DFT results

With DFT-r2SCAN, we obtain for Al₄CO₄ (space group Cmc2₁, No. 36) ((001)-plane biaxial strain: +1%) a lattice constant a of 5.795 Å, a lattice constant b of 8.624 Å, a lattice constant c of 9.017 Å, a density of 2.711 g/cm³, a mean distance to the nearest neighbour of 1.806 Å and a shortest distance from C to its first shell of neighbours of 1.905 Å. As measured, Al4CO4 (Cmc21) has a = 5.76, b = 8.537, c = 9.121 Å (diffraction, on the paper's own axes).

With HSE06+D3, we obtain for BCl (space group P4₂/nmc, No. 137) (P = 1 GPa) a lattice constant a of 7.962 Å, a lattice constant c of 5.305 Å, a density of 1.828 g/cm³, a mean distance to the nearest neighbour of 1.694 Å, a shortest distance from B to its first shell of neighbours of 1.677 Å and a longest distance from B to its first shell of neighbours of 1.710 Å. In the lab, BCl (P42/nmc) at ambient pressure shows a density of 1.724 g/cm³ (single crystal, X-ray density, single-crystal X-ray diffraction). In the lab, BCl (P42/nmc) at ambient pressure shows a = 8.09, c = 5.45 Å (diffraction).

Calculations on Zr3PdPt2Zn3In3 (space group Imm2) (at 10 GPa) with DFT-r2SCAN yield a lattice constant a of 4.563 Å, a lattice constant b of 13.69 Å, a lattice constant c of 6.439 Å, a density of 10.82 g/cm³, a mean distance to the nearest neighbour of 2.771 Å and a shortest distance from Zn to its first shell of neighbours of 2.748 Å.

With DFT-r2SCAN, we obtain for Ag₂ZnPbTe₄ (space group I-42m, No. 121) (P = 2 GPa) a lattice constant a of 6.287 Å, a lattice constant c of 12.80 Å, a density of 6.555 g/cm³, a mean distance to the nearest neighbour of 2.682 Å, a shortest distance from Ag to its first shell of neighbours of 2.724 Å and a longest distance from Ag to its first shell of neighbours of 2.724 Å.

Calculations on ordered HgS₀.₂₅Se₀.₂₅Te₀.₅ (space group P3m1, No. 156) with DFT-r2SCAN yield a lattice constant a of 4.465 Å, a lattice constant c of 14.63 Å, a density of 7.684 g/cm³ and a mean distance to the nearest neighbour of 2.700 Å.

Calculations on rhombohedral BiFeO3 (space group R3c) (-1.5% uniaxial strain along [0001]) with DFT-HSE06 yield a lattice constant a of 5.587 Å, a lattice constant c of 13.77 Å, a density of 8.372 g/cm³, a mean distance to the nearest neighbour of 2.006 Å, a shortest distance from Bi to its first shell of neighbours of 2.244 Å and a longest distance from Bi to its first shell of neighbours of 2.530 Å. Experiment gives unstrained BiFeO3 (R3c) a density of 8.37 g/cm³. Experiment gives unstrained BiFeO3 (rhombohedrally distorted perovskite, R3c) a = 5.579, c = 13.869 Å (hexagonal setting, X-ray diffraction).

Calculations on chalcopyrite ZnSnN₂ (P = 5 GPa) with DFT-HSE06 yield a lattice constant a of 4.696 Å, a lattice constant c of 9.480 Å, a density of 6.740 g/cm³, a mean distance to the nearest neighbour of 2.038 Å, a shortest distance from Sn to its first shell of neighbours of 2.044 Å and a longest distance from Sn to its first shell of neighbours of 2.044 Å.

Calculations on B2 FeSi ((111)-plane biaxial strain: -1%) with DFT-r2SCAN yield a lattice constant a of 2.717 Å, a density of 6.947 g/cm³, a mean distance to the nearest neighbour of 2.343 Å, a shortest distance from Si to its first shell of neighbours of 2.343 Å, a longest distance from Si to its first shell of neighbours of 2.385 Å and a strain normal to the (111) plane of 0.997 %. Experimentally, FeSi (Pm-3m) has a = 2.77 Å (film, X-ray diffraction). Experimentally, unstrained FeSi (P213) has a density of 6.18 g/cm³.

With r2SCAN+rVV10, we obtain for MoN₂F₄ (space group P-1, No. 2) (uniaxial strain ∥ [100]: +0.8%) a lattice constant a of 3.290 Å, a lattice constant b of 4.462 Å, a lattice constant c of 7.565 Å, a density of 3.016 g/cm³, a mean distance to the nearest neighbour of 1.687 Å and a shortest distance from F to its first shell of neighbours of 1.874 Å.

Calculations on Zr₂TiGeO₈ (space group C222, No. 21) with DFT-r2SCAN yield a lattice constant a of 5.459 Å, a lattice constant b of 10.16 Å, a lattice constant c of 5.459 Å, a density of 4.727 g/cm³ and a mean distance to the nearest neighbour of 1.942 Å.

Calculations on Pd₇In (space group I4/mmm, No. 139) with DFT-r2SCAN yield a lattice constant a of 3.940 Å, a lattice constant c of 15.89 Å, a density of 11.57 g/cm³ and a mean distance to the nearest neighbour of 2.781 Å.

With DFT-r2SCAN, we obtain for Ti₃MoGa₂ (space group P2/m, No. 10) a lattice constant a of 4.292 Å, a lattice constant b of 3.369 Å, a lattice constant c of 6.816 Å, a density of 6.728 g/cm³, a mean distance to the nearest neighbour of 2.688 Å and a mean distance from Ti to its 14 nearest neighbours of 2.913 Å.

Calculations on NaSrInF6 (space group P312) (at 2.5 GPa) with DFT-r2SCAN yield a lattice constant a of 5.618 Å, a lattice constant c of 5.007 Å, a density of 4.118 g/cm³, a mean distance to the nearest neighbour of 2.127 Å, a shortest distance from Sr to its first shell of neighbours of 2.405 Å and a longest distance from Sr to its first shell of neighbours of 2.405 Å.

With DFT-HSE06, we obtain for ordered Cd₀.₇₅Zn₀.₂₅Te₀.₇₅S₀.₂₅ (space group Pmm2, No. 25) a lattice constant a of 4.409 Å, a lattice constant b of 8.996 Å, a lattice constant c of 6.235 Å, a density of 5.489 g/cm³, a mean distance to the nearest neighbour of 2.633 Å and a shortest distance from S to its first shell of neighbours of 2.503 Å.

Calculations on Sc3InS6 (space group R3) with DFT-r2SCAN yield a lattice constant a of 6.495 Å, a lattice constant c of 17.63 Å, a density of 3.420 g/cm³ and a mean distance to the nearest neighbour of 2.556 Å.

With DFT-r2SCAN, we obtain for PbCd₄S₃Se₂ (space group C2/m, No. 12) a lattice constant a of 13.25 Å, a lattice constant b of 3.981 Å, a lattice constant c of 9.804 Å, a density of 6.709 g/cm³, a mean distance to the nearest neighbour of 2.751 Å and a β of the conventional cell of 119.3 °.

Calculations on K2ScSbTe3S (space group Pm) (+2.4% uniaxial strain along [001]) with DFT-r2SCAN yield a lattice constant a of 7.541 Å, a lattice constant b of 4.225 Å, a lattice constant c of 8.524 Å, a density of 4.217 g/cm³, a mean distance to the nearest neighbour of 2.966 Å and a shortest distance from Sb to its first shell of neighbours of 2.899 Å.

Calculations on Ga2Al2PAs3 (space group Fmm2) with DFT-r2SCAN yield a lattice constant a of 7.951 Å, a lattice constant b of 7.952 Å, a lattice constant c of 11.23 Å, a density of 4.202 g/cm³, a mean distance to the nearest neighbour of 2.407 Å and a shortest distance from P to its first shell of neighbours of 2.380 Å.

Calculations on CNH₆F (space group R3m, No. 160) with r2SCAN+D3(BJ) yield a lattice constant a of 4.416 Å, a density of 1.156 g/cm³ and a mean distance to the nearest neighbour of 1.127 Å.

With DFT-r2SCAN, we obtain for Rb₂NaInBr₄ (space group P2/m, No. 10) a lattice constant a of 8.059 Å, a lattice constant b of 4.677 Å, a lattice constant c of 8.197 Å, a density of 3.576 g/cm³, a mean distance to the nearest neighbour of 3.219 Å and a β of the conventional cell of 109.2 °.

With DFT-HSE06, we obtain for CsGaF₄ (space group P4/mmm, No. 123) a lattice constant a of 3.900 Å and a density of 4.634 g/cm³.

With DFT-HSE06, we obtain for CuAlSnSe₄ (space group I-4, No. 82) ((001)-plane biaxial strain: -1%) a lattice constant a of 5.604 Å, a lattice constant c of 11.21 Å, a density of 4.954 g/cm³, a mean distance to the nearest neighbour of 2.431 Å, a shortest distance from Al to its first shell of neighbours of 2.403 Å and a longest distance from Al to its first shell of neighbours of 2.403 Å.

With DFT-r2SCAN, we obtain for KAg₂PS₄ (space group I-42m, No. 121) a lattice constant a of 6.625 Å, a lattice constant c of 8.236 Å, a density of 3.804 g/cm³ and a mean distance to the nearest neighbour of 2.330 Å. In experiments on it, a = 6.647, c = 8.169 Å (diffraction).

With DFT-r2SCAN, we obtain for Si (space group C2/m, No. 12) a lattice constant a of 13.83 Å, a lattice constant b of 3.846 Å, a lattice constant c of 6.332 Å, a density of 2.231 g/cm³, a mean distance to the nearest neighbour of 2.338 Å and a β of the conventional cell of 96.79 °. In the lab, Si (diamond, Fd-3m) shows a density of 2.32 g/cm³ (293 K).

Calculations on Sr2HgP2 (space group I4/mmm) with DFT-HSE06 yield a lattice constant a of 4.418 Å, a lattice constant c of 16.05 Å, a density of 4.643 g/cm³ and a mean distance to the nearest neighbour of 2.640 Å.

Calculations on ordered W₀.₄Mo₀.₆N (space group P-6m2, No. 187) with DFT-PBEsol yield a lattice constant a of 2.845 Å, a lattice constant c of 14.23 Å, a density of 12.08 g/cm³ and a mean distance to the nearest neighbour of 2.158 Å.

Calculations on Sc2O2S (space group P-3m1) with DFT-r2SCAN yield a lattice constant a of 3.532 Å, a lattice constant c of 6.257 Å, a density of 3.783 g/cm³ and a mean distance to the nearest neighbour of 2.228 Å.

Calculations on Sr₂CrNbO₆ (space group C2/m, No. 12) (P = 4 GPa) with DFT-HSE06 (remark: not the ground state) yield a lattice constant a of 9.559 Å, a lattice constant b of 5.517 Å, a lattice constant c of 5.539 Å, a density of 5.803 g/cm³, a mean distance to the nearest neighbour of 2.080 Å and a shortest distance from O to its first shell of neighbours of 1.959 Å.

Calculations on SbGaSe₂Te (space group Cm, No. 8) with r2SCAN+D3(BJ) yield a lattice constant a of 20.15 Å, a lattice constant b of 3.867 Å, a lattice constant c of 6.986 Å, a density of 5.918 g/cm³, a mean distance to the nearest neighbour of 2.658 Å and a β of the conventional cell of 100.4 °.

Calculations on CsClF₆ (space group R-3, No. 148) ((0001)-plane biaxial strain: +1.6%) with DFT-r2SCAN yield a lattice constant a of 7.903 Å, a lattice constant c of 7.846 Å, a density of 3.314 g/cm³, a mean distance to the nearest neighbour of 1.971 Å, a shortest distance from Cl to its first shell of neighbours of 1.797 Å and a longest distance from Cl to its first shell of neighbours of 1.797 Å.

With DFT-r2SCAN, we obtain for Sr2Ge (space group Fm-3m) a lattice constant a of 7.646 Å, a density of 3.683 g/cm³ and a mean distance to the nearest neighbour of 3.311 Å.

Calculations on orthorhombic SiS₂ (space group Ibam, No. 72) with r2SCAN+D3(BJ) yield a lattice constant a of 5.489 Å, a lattice constant b of 9.575 Å, a lattice constant c of 5.512 Å, a density of 2.114 g/cm³, a mean distance to the nearest neighbour of 2.128 Å and a shortest distance from Si to its first shell of neighbours of 2.128 Å. Measurements on it find a = 5.564 Å (structure determination, on the paper's own axes) and a density of 2.02 g/cm³ (orthorhombic).